Simulation summary

When KHfTiN₃ (space group #63) is calculated with hybrid DFT (HSE06), the E_f is -1.37 eV atom⁻¹. When Rb₂PbSb₄Te₈ (space group #10) is calculated with r²SCAN+rVV10, the magnetic moment is 0.00 Bohr magnetons per atom. We ran PBEsol, harmonic on RbLa2CuTeS3 (space group Cmcm) (element: Rb) and found that its lowest zone-centre optic phonon wavenumber calculated with PBEsol (negative when imaginary) is 36 cm⁻¹, its PBEsol wavenumber of the highest mode at q = 0 with no LO-TO correction is 327 cm⁻¹, its lowest cell-doubling zone-boundary phonon frequency from PBEsol (imaginary frequencies given as negative) is 22 cm⁻¹, its most negative phonon frequency (PBEsol, 0 if no imaginary modes) is 0 cm⁻¹, its PBEsol highest phonon frequency ω_max is 334 cm⁻¹ and its PBEsol mean phonon frequency ⟨ω⟩ is 141 cm⁻¹. We ran DD-r²SCANH with spin-orbit coupling on Ca₃BiBr₃ (space group #221) and found that its DD-r2SCANH minimum direct gap minus fundamental gap is 0.00 eV. When Pd₃P₂Se₆S₂ (space group #164) is calculated with hybrid DFT (HSE06), the computed band gap is 2.13 eV. When CsGaO₂ (space group #122) (gap: HSE06, wavelength: 589, thickness: 500) is calculated with DFT (r2SCAN), the computed Kane energy parameter of the lowest vertical band-to-band transition is 0.62 eV. We ran r²SCAN+rVV10 on La₂H₅ (space group #194) and found that its magnetic moment is 0.00 Bohr magnetons per atom. When Sr₂Ag (space group #139) is calculated with vdW-DF-cx, the magnetic moment is 0.00 Bohr magnetons per atom. When VP₂ (space group #12) is calculated with r²SCAN+rVV10, the magnetic moment is 0.00 Bohr magnetons per atom. We ran r²SCAN+rVV10 on Ga₂O₃ (space group #160) and found that its magnetic moment is 0.00 Bohr magnetons per atom. We ran DFT (PBEsol) on RaAgAu (space group #47) and found that its ω_log is 6.4 meV and its electron–phonon coupling constant times mean square phonon energy is 14 meV². We ran the Bethe-Salpeter equation (on r²SCAN's bands) on ScRh(BO₃)₂ (space group #148) and found that its BSE-calculated electron–hole binding energy of the lowest-lying spin-singlet exciton is 1.813 eV, its energy separation from S1 to the first bright excitonic state is 1527 meV, its energy difference ΔE between the first non-dark singlet state and the lowest singlet state is 1392 meV, its total oscillator strength of the lowest bright exciton is 0.13 per nm³, its oscillator strength of the first bright exciton along its strongest polarization direction is 0.2 per nm³ and its ΔEST is 525.6 meV. We ran hybrid DFT (HSE06) on NaSr₂IO₆ (space group #148) and found that its computed min. direct gap is 4.96 eV and its computed band gap in the presence of spin-orbit coupling is 4.80 eV. We ran DFT (PBE) on LiBeGe (space group #187) and found that its ρ is 3.55 g/cm³, its ΔE vs. competing phases is 114 meV per atom, its atomisation energy per atom is 3.10 eV atom⁻¹ and its density of states at the Fermi level is 0.22 per eV per atom. We ran r²SCAN+rVV10 on BaAu₂(SO₄)₄ (space group #12) and found that its magnetic moment is 0.00 Bohr magnetons per atom. We ran isotropic Eliashberg theory in PBEsol on CaTaN2 (space group R-3m) and found that its Tc (isotropic Migdal–Eliashberg) is 11.2 K. When La4Si3 (space group I-43d) is calculated with PBEsol, at 300 K with vibrations, the mean atomic volume at T = 300 K from the PBEsol functional with lattice vibrations is 27.66 Å³ per atom. We ran r²SCAN+rVV10 on SrCaNF (space group #160) and found that its magnetic moment is 0.00 Bohr magnetons per atom. We ran DFT (r2SCAN) on Zr₆PdBi₂ (space group #189) and found that its E_f is -0.47 eV atom⁻¹. We ran r²SCAN+rVV10 on LiSr₂CuN₂ (space group #47) and found that its E_f is -0.60 eV atom⁻¹. When ScMoC2 (space group R3m) is calculated with DFT (r2SCAN), the E_f is -0.29 eV atom⁻¹. When Ti2NbC3 (space group P63/mmc) is calculated with isotropic Eliashberg theory in PBEsol, the Tc (isotropic Migdal–Eliashberg) is 11.9 K. We ran DFT (r2SCAN) on gamma-TeO₂ (space group #19) and found that its highest Γ-point phonon frequency without LO–TO splitting is 812 cm⁻¹, its dominant Raman peak position (120–400 cm⁻¹ window) is 183 cm⁻¹, its Raman efficiency of the most intense line between 120 and 400 cm⁻¹ is 324.3 10⁻⁹ per cm and steradian, its Raman efficiency summed over all non-longitudinal modes between 120 and 400 cm⁻¹ is 702.4 10⁻⁹ per cm and steradian and its integrated intensity of the strongest Raman peak between 120 and 400 cm⁻¹ relative to the whole spectrum is 12 %. As measured, TeO2 (alpha-TeO2 tetragonal, P41212) has a highest zone-centre phonon of 784 cm⁻¹ (single crystal, polarized Raman). We ran r²SCAN+rVV10 on olivine-type Ca₂SnS₄ and found that its magnetic moment is 0.00 Bohr magnetons per atom. We ran DFT (PBE) on Sr₂Mg (space group #139) and found that its magnetic moment is 0.00 Bohr magnetons per atom. When ThB₁₂ (space group #225) is calculated with DFT (r2SCAN), the E_f is -0.26 eV atom⁻¹. When Ba2Mn2SbAsF2 (space group Pmma) is calculated with DFT (r2SCAN), the ρ is 5.50 g/cm³, the ΔE vs. competing phases is 9 meV per atom and the atomisation energy per atom is 4.36 eV atom⁻¹. We ran DFT (r2SCAN) on ruarsite (RuAsS) (space group P21/c) and found that its E_f is -0.60 eV atom⁻¹. When WSb2O6 (space group P21/c) is calculated with r²SCAN+rVV10, the magnetic moment is 0.00 Bohr magnetons per atom. When ordered AgTe₁.₅S₀.₅ (space group #164) is calculated with r²SCAN+rVV10, for the best-conducting or the mean polarisation, the lowest plasmon energy for the most conductive or the average polarisation is 16.99 eV. When SrIrN (space group P42/mmc) is calculated with r²SCAN+D3, the volume per atom is 18.3 Å³ per atom. We ran PBEsol, at 300 K with vibrations on NiSi₂P₃ (space group #9) and found that its mean atomic volume at T = 300 K from the PBEsol functional with lattice vibrations is 17.15 Å³ per atom.